When Co (space group Fd-3m, cubic) is calculated with DFT (r2SCAN), the second-order elastic constant C44 is 114.5 GPa, the largest atomic spin magnetic moment is 2.018 μ_B, the polycrystalline Poisson's ratio ν (Hill average) is 0.300, the longitudinal wave velocity of the polycrystalline aggregate is 6.176 km s⁻¹, the shear sound speed (polycrystalline) is 3.303 km s⁻¹ and the Debye temperature ΘD from the average sound velocity is 489.9 K. Experimentally, Co (P63/mmc) has a longitudinal speed of sound of 5.827 km/s (298 K). Experimentally, Co (fcc + hcp) has a transverse speed of sound of 2.98 km/s (polycrystal, cast, mixed 33% fcc and 67% hcp). Experimentally, Co (hcp, P63/mmc) has a Poisson's ratio of 0.311 (polycrystal) and a Debye temperature of 445 K. Experimentally, Co (phase not stated) has an ordered moment of 1.71 μB (for Co, net of 3d and 4s parts, neutron diffraction).
When W₂CoB₂ (space group Immm, orthorhombic) (at 2 GPa) is calculated with DFT (PBEsol), the a is 3.158 angstrom, the cell parameter along the b axis is 4.520 angstrom, the c-axis lattice parameter is 7.036 angstrom, the ρ is 14.82 g/cm3, the mean NN distance is 2.089 angstrom and the distance from tungsten to the closest atom in its first coordination shell is 2.319 angstrom. Measurements on W2CoB2 (Immm) find a = 3.177 Å (quoted experimental cell, on the paper's own axes).
We ran DFT (r2SCAN) on ordered W₀.₇₅Mo₀.₂₅O₃ (space group I4mm, tetragonal) (-0.8% uniaxial strain along [110]) and found that its strain averaged over the two transverse directions is 0.298 %.
We ran PET-OMat-S (machine-learned potential) on ordered Hf₀.₁₂₅Zr₀.₈₇₅N (space group I4/mmm, tetragonal) and found that its second-order elastic constant C44 is 101.2 GPa.
We ran PET-MAD-S 1.6 (machine-learned potential) on Si3P4 (space group P31c) (remark: without LO-TO splitting) and found that its top zone-centre optical mode is 532 cm-1. In experiments on Si3P4 (P-43m), the highest zone-centre phonon is 494 cm⁻¹ (nanostructure, infrared absorption).
When K₂Te₃ (space group Pnma, orthorhombic) (+1.2% shear strain between [010] and [001]) is calculated with PBE+D3(BJ), the electron effective mass m* is 0.20 mₑ.
We ran DFT (PBE) on Li2NbBiO6 (space group R3) and found that its electron effective mass m* is 0.65 mₑ.
When Ga₂Al₂As₃Bi (space group Pm, monoclinic) (-1.5% biaxial strain in the (001) plane) is calculated with GFN1-xTB (tight binding), the mean atomic volume is 25.9 A^3/atom.
When Co₃NiSi₄ (space group R3, rhombohedral) (at 6 GPa) is calculated with DFT (PBEsol), the D(E) averaged from about 0.2 eV below to about 0.2 eV above EF is 0.380 states/eV per atom.
When Sn2BiNbO6 (space group P4/mmm) is calculated with DFT (PBE), the ΔHf is -1.35 eV per atom.
We ran DFT (PBE) on osbornite (TiN) and found that its D(E) averaged from about 0.2 eV below to about 0.2 eV above EF is 0.423 states/eV per atom, its average Fermi velocity is 7.079 10⁵ m/s, its arithmetic mean of the Voigt and Reuss shear moduli is 182.5 GPa, its VRH Young's modulus is 447.7 GPa, its second-order elastic constant C11 is 568.9 GPa and its second-order elastic constant C12 is 125.1 GPa. As measured, TiN (Fm-3m) has a shear modulus of 210 GPa (polycrystal, 298 K), a Young's modulus of 450 GPa (298 K), a C11 of 625 GPa (cubic) and a C12 of 165 GPa (cubic).
We ran PET-OMat-S (machine-learned potential) on ordered TaW₀.₅Mo₁.₅C₃ (space group Cm, monoclinic) and found that its arithmetic mean of the Voigt and Reuss shear moduli is 168.1 GPa and its VRH Young's modulus is 425.4 GPa.
When Ga₄AsN₃ (space group P-43m, cubic) is calculated with DFT (LDA) (remark: without LO-TO splitting), the top zone-centre optical mode is 536 cm-1.
When Ta₃W₂Pt₅ (space group P4/mmm, tetragonal) is calculated with PBE+rVV10L, the D(E) averaged from about 0.2 eV below to about 0.2 eV above EF is 0.713 states/eV per atom.
When YScInN₃ (space group I4mm, tetragonal) (+4.5% biaxial strain in the (110) plane) is calculated with PET-OMat-S (machine-learned potential), the mean atomic volume is 14.0 A^3/atom.
When alpha-cristobalite GeO₂ (space group P4₁2₁2, tetragonal) is calculated with PBEsol+D3(BJ), the theoretical lowest direct band-gap energy E_dir is 2.936 eV. As measured, GeO2 (rutile, P42/mnm) has a band gap of 4.68 eV (10 K, optical absorption).
We ran HSE06@PBE on PbZnI4 (space group P3m1) and found that its theoretical E_gap is 1.98 eV.
When ordered In₁.₅Al₀.₅NSb (space group Pmm2, orthorhombic) is calculated with DFT (PBEsol), the distance from Sb to its farthest first-shell neighbor is 3.298 angstrom.
We ran DFT (PBE) on Ta₄C₃N (space group Pm-3m, cubic) (remark: doubtful) and found that its D(E) averaged from about 0.2 eV below to about 0.2 eV above EF is 0.334 states/eV per atom.
When CaF₂ (space group Pmc2₁, orthorhombic) (+1.12% shear strain between [100] and [010]) is calculated with PW91, the theoretical lowest direct band-gap energy E_dir is 6.693 eV. Measurements on unstrained CaF2 (fluorite, Fm-3m) find a smallest direct gap of 11.7 eV (single crystal, Γ15-Γ1 interband transition, above exciton peak, reflection spectra).
When t-HfO₂ is calculated with vdW-DF-cx, the theoretical E_gap is 4.59 eV. Experimentally, HfO2 (amorphous) has a band gap of 5.7 eV (electron energy loss spectroscopy).
When Pb3ZrTi2O9 (space group Pm) is calculated with DFT (PBE), the mean atomic volume is 13.8 A^3/atom.
We ran DFT (r2SCAN) on ordered Zn₂Ge₀.₅Si₀.₅O₄ (space group I-4, tetragonal) and found that its electron effective mass m* is 0.32 mₑ.
When ordered Sn₀.₅Ge₀.₅O₂ (space group Cmmm, orthorhombic) (+4.5% uniaxial strain along [100]) is calculated with rigid-ion Morse (force field), the mean atomic volume is 10.9 A^3/atom.
We ran PBE+D3(BJ) on tetragonal BiOCl (space group P4/nmm) (at 2 GPa) and found that its mean atomic volume is 18.1 A^3/atom. As measured, BiOCl (P4/nmm) at ambient pressure has a volume of 18.49 Å³/atom (293 K, diffraction).
When trigonal Se (space group P3121) (+1% biaxial strain in the (0001) plane) is calculated with LAK, the electron effective mass m* is 0.27 mₑ.
We ran DFT (PBE) on ordered Rb₀.₅Na₀.₅HO (space group Pm, monoclinic) and found that its electron effective mass m* is 0.53 mₑ.
We ran DFT (PBEsol) on ordered In₀.₇₅Al₀.₂₅P (space group R3m, rhombohedral) and found that its a is 4.084 angstrom, its c-axis lattice parameter is 40.04 angstrom, its ρ is 4.267 g/cm3, its mean NN distance is 2.472 angstrom, its distance from phosphorus to the closest atom in its first coordination shell is 2.358 angstrom and its distance from P to its farthest first-shell neighbor is 2.556 angstrom.
When Co₃In₂S₂ (space group R-3m, rhombohedral) (+2.25% shear strain between [0001] and [11-20]) is calculated with SevenNet-0 (machine-learned potential), the strain energy is 0.923 meV/atom and the stress in shear is 0.825 GPa.
We ran DFT (PBEsol) on NbOTe (space group Cmmm) and found that its D(E) averaged from about 0.2 eV below to about 0.2 eV above EF is 0.679 states/eV per atom.
We ran GFN1-xTB (tight binding) on Al₃P₂As (space group Imm2, orthorhombic) and found that its mean atomic volume is 21.4 A^3/atom.
When KCr₄Mn₃O₁₂ (space group Im-3, cubic) is calculated with PBE+U, the mean atomic volume is 10.4 A^3/atom.